According to r²SCAN+rVV10, CsYSCl2 [P4/mmm] has a volume of 30.1 Å³/atom.
In the lab, Ba2Ge (Pnma) shows a volume of 38.42 Å³/atom (diffraction). At the DFT (r2SCAN) level, the barium germanide Ba2Ge [No. 140] shows a volume of 42.5 Å³/atom.
As measured, CsAg3Se2 (C2/m) has a volume of 26.02 Å³/atom (diffraction). At the r²SCAN+rVV10 level, the cesium silver selenide CsAg3Se2 [No. 12] shows a volume of 25.6 Å³/atom.
According to hybrid DFT (HSE06), Sr3SnSeS3 [No. 31] has a volume of 27.6 Å³/atom.